TlBi2 (P6/mmm): calculated and measured properties

Lattice constant a: calculated: DFT (PBE) 5.739 Å; r2SCAN meta-GGA 5.694 Å; DFT (PBEsol) 5.591 Å | lab: 5.68 Å (hexagonal AlB2-type, powder XRD)